When the Al(Fe) defect (15-fold site) in Fe5Si3 (#193) (1 in every 20 substituted) is calculated with r2SCAN, the unit cell dimension a is 6.712 angstrom, the lattice constant c is 4.650 angstrom, the mean dopant-site bond length (CN = 15) is 2.734 angstrom and the relative change in volume per atom is 0.151 %.
We ran PBEsol on a (11-20) slab of Zr3O (thickness ≈ 11 Å) and found that its unit cell dimension a is 5.155 angstrom, its unit-cell parameter b is 9.673 angstrom, its average distance from each atom to its closest neighbor is 2.219 angstrom and its out-of-plane distance between the outermost atoms is 9.796 angstrom.
When the Cl(B) defect in SrPt2B (#153) (1 in every 9 substituted) is calculated with r2SCAN, the unit cell dimension a is 5.763 angstrom, the lattice constant c is 7.643 angstrom and the relative change in volume per atom is 3.975 %.
We ran r2SCAN on the Ni(Co) defect in L21 Co2FeSi (1 in every 16 substituted) and found that its unit cell dimension a is 5.597 angstrom, its mean dopant-site bond length (CN = 8) is 2.418 angstrom and its relative change in volume per atom is -0.128 %.
When the Zn(Hg) defect in tiemannite (mercuric selenide) (1 in every 16 substituted) is calculated with r2SCAN, the unit cell dimension a is 6.158 angstrom, the mean dopant-site bond length (CN = 4) is 2.480 angstrom and the relative change in volume per atom is -1.657 %.
We ran r2SCAN on NbAu2 (#191) and found that its unit cell dimension a is 4.662 angstrom, its lattice constant c is 2.743 angstrom, its density is 15.65 g/cm³, its average distance from each atom to its closest neighbor is 2.709 angstrom and its smallest interatomic separation is 2.692 angstrom. In the lab, it shows a = 4.61, c = 2.72 Å (diffraction).
When Ag2HgGeS2Se2 (#5) is calculated with r2SCAN, the unit cell dimension a is 13.14 angstrom, the unit-cell parameter b is 5.746 angstrom and the lattice constant c is 5.786 angstrom.
We ran r2SCAN on Cs2ThH2S4 (#2) and found that its unit cell dimension a is 4.148 angstrom, its unit-cell parameter b is 7.663 angstrom and its lattice constant c is 9.214 angstrom.
When In substituting for Al in Cr3Al (Pm-3n) (12.5% In) is calculated with r2SCAN, the unit cell dimension a is 4.588 angstrom, the mean dopant-site bond length (CN = 12) is 2.632 angstrom and the relative change in volume per atom is 1.702 %.
When Cd2Hg3STe4 (#8) is calculated with r2SCAN, the unit cell dimension a is 7.887 angstrom, the unit-cell parameter b is 4.553 angstrom and the lattice constant c is 18.74 angstrom.
We ran r2SCAN on TiGeO4 (P21212) and found that its unit cell dimension a is 4.441 angstrom, its unit-cell parameter b is 4.817 angstrom and its lattice constant c is 5.426 angstrom.
We ran r2SCAN on Ca3PdGa3Ge2 (#157) and found that its unit cell dimension a is 6.940 angstrom and its lattice constant c is 4.368 angstrom.
We ran r2SCAN on TaPdZn2 (#123) and found that its unit cell dimension a is 2.908 angstrom, its lattice constant c is 7.018 angstrom, its density is 11.70 g/cm³, its average distance from each atom to its closest neighbor is 2.660 angstrom and its smallest interatomic separation is 2.616 angstrom.
We ran r2SCAN on CaTi2Ir2 (#139) and found that its unit cell dimension a is 4.227 angstrom and its lattice constant c is 10.85 angstrom.
When V4AuAsN2 (#187) is calculated with r2SCAN, the unit cell dimension a is 3.021 angstrom, the lattice constant c is 12.08 angstrom, the density is 8.762 g/cm³, the average distance from each atom to its closest neighbor is 2.169 angstrom and the smallest interatomic separation is 1.980 angstrom.
We ran r2SCAN on Pd7Al (#225) and found that its unit cell dimension a is 7.785 angstrom.
We ran r2SCAN on the Se(Cd) defect in chalcopyrite cadmium tin arsenide (#122) (1 in every 8 substituted) (remark: doubtful: the k-mesh, or the interpolation on it, may be too coarse) and found that its unit cell dimension a is 6.213 angstrom and its lattice constant c is 11.84 angstrom.
We ran r2SCAN on Cl substituting for I in RbH2SeI (Pmma) (12.5% Cl) and found that its unit cell dimension a is 10.09 angstrom, its unit-cell parameter b is 5.188 angstrom and its relative change in volume per atom is -1.712 %.
When the Cd(Zn) defect (site 1 of 2) in α-zinc orthovanadate (1 in every 6 substituted) is calculated with r2SCAN, the unit cell dimension a is 6.173 angstrom, the unit-cell parameter b is 11.51 angstrom, the lattice constant c is 8.367 angstrom, the mean dopant-site bond length (CN = 6) is 2.236 angstrom and the relative change in volume per atom is 3.288 %.
When ScCo4Sb2 (P42/mnm) is calculated with r2SCAN, the unit cell dimension a is 7.306 angstrom and the lattice constant c is 4.102 angstrom.
We ran r2SCAN on HfZr2C2N (P3m1) and found that its unit cell dimension a is 3.288 angstrom and its lattice constant c is 8.064 angstrom.
We ran HSE06 on FrK2H3 (#164) and found that its unit cell dimension a is 4.203 angstrom, its lattice constant c is 10.40 angstrom, its density is 3.175 g/cm³, its average distance from each atom to its closest neighbor is 2.942 angstrom and its smallest interatomic separation is 2.897 angstrom.
When AgCuNiSn (#40) is calculated with r2SCAN, the unit cell dimension a is 4.357 angstrom, the unit-cell parameter b is 8.952 angstrom, the lattice constant c is 6.174 angstrom, the density is 9.620 g/cm³, the average distance from each atom to its closest neighbor is 2.593 angstrom and the smallest interatomic separation is 2.576 angstrom.
We ran r2SCAN on Cd2HgO3 (R-3m) and found that its unit cell dimension a is 3.420 angstrom and its lattice constant c is 26.83 angstrom.